First-principles data

Q: What does r2SCAN give for BaAg$_{2}$Ge$_{2}$ (I4/mmm, #139)?
A: The cell volume per atom is 23 A^3/atom.
As measured, it has a volume of 22.42 Å³/atom (diffraction).

Q: What does r2SCAN give for chalcopyrite copper gallium disulfide (I$\bar{4}$2d, #122)?
A: The cell volume per atom is 19 A^3/atom.
In the lab, it shows a volume of 18.72 Å³/atom (diffraction).